Calculated properties

When AuCaP (P6_3/mmc) is calculated with GGA-PBEsol, the atomic volume is 20.2 Å3/atom. Experimentally, AuCaP (P63/mmc) has a volume of 20.47 Å³/atom (diffraction). When the (101) surface of Cu3Li2 (I4/mmm) is calculated with r2SCAN meta-GGA, the γ_surf is 1.02 J m-2.